Computed values

| crystal | space group | system | method | remark | average volume per atom [Å³ per atom] | observed |
|---|---|---|---|---|---|---|
| Pd2Ge | P4/nmm, no. 129 | -2.4% biaxial strain in the (001) plane | PET-MAD-S 1.6 (machine-learned potential) | - | 15.1 | - |
| HgZn5Se3Te3 | P3m1, no. 156 | - | PET-MAD-S 1.6 (machine-learned potential) | - | 26.7 | - |
| Fe3CoN4 | Pmm2, no. 25 | - | MACE-MPA-0 (machine-learned potential) | - | 9.4 | - |
| In2Ga2AlSb5 | C2 | - | PET-OMat-S+D3(BJ) (machine-learned potential) | - | 31.2 | - |
| Sc8Si | I4/mmm, no. 139 | - | HSE12 | doubtful: it relaxed to a cell whose proportions differ from the given one's by over 8% | 23.4 | - |
| YTaO4 | P21 | - | DFT-PBEsol | - | 11.7 | YTaO4 (P2/c): volume 12.22 Å³/atom (diffraction) |
| In3Ru | P4_2/mnm, no. 136 | - | DFT-PBEsol | - | 22.0 | - |
| PtRu3Hf8 | P4/mmm, no. 123 | - | DFT-r2SCAN | - | 18.6 | - |
| Ti2S2TeSe | Pmc21 | - | rev-vdW-DF2 | - | 21.9 | - |
| SnHgAg2Se4 | Pmn2_1, no. 31 | +1% uniaxial strain along [001] | MACE-MPA-0 (machine-learned potential) | - | 29.4 | unstrained SnHgAg2Se4 (Pmn21): volume 27.13 Å³/atom (diffraction) |
| Sr3Ga3Ge2TaO14 | P321, no. 150 | - | SevenNet-0+D3(BJ) (machine-learned potential) | - | 13.8 | - |
| Sn2Pb2MgSe5 | R3m, no. 160 | - | DFT-PBEsol | - | 26.0 | - |
| Ru2SrS6 | P-31m, no. 162 | - | DFT-PBEsol | - | 18.5 | - |
| PbMgP2 | I-42d, no. 122 | +2.4% uniaxial strain along [001] | DFT-PBEsol | - | 26.4 | - |
| In4AuIrCaSr | P1, no. 1 | +2% biaxial strain in the (001) plane | DFT-PBEsol | - | 23.7 | - |
| C10H12N2 | P2_1/c, no. 14 | at 2 GPa | r2SCAN+D3(BJ) | - | 7.5 | C10H12N2 (P21/c) at ambient pressure: volume 9.28 Å³/atom (298 K, diffraction) |
| Ru5VNb4 | P4/mmm, no. 123 | - | GAM | - | 15.5 | - |
| Ge4SeTe3 | Pmc2_1, no. 26 | +3% biaxial strain in the (001) plane | rev-vdW-DF2 | - | 28.2 | - |
| Ru2SiGe | P3m1 | - | DFT-r2SCAN | - | 13.0 | - |
| low cristobalite (SiO2) | - | - | DFT-PBEsol | - | 14.7 | volume 14.36 Å³/atom (301 K, diffraction) |
| TlY2RbSe4 | P-6m2, no. 187 | +1% biaxial strain in the (11-20) plane | MACE-MPA-0 (machine-learned potential) | - | 31.2 | - |
| PdCo2Sn4 | R-3m | - | DFT-r2SCAN | - | 18.8 | - |
| Zn2Rh3As | P-3m1, no. 164 | - | PET-OMAD-S (machine-learned potential) | - | 13.4 | - |
| Y4C3 | I-43d, no. 220 | at 1.5 GPa | DFT (LDA) | - | 16.0 | - |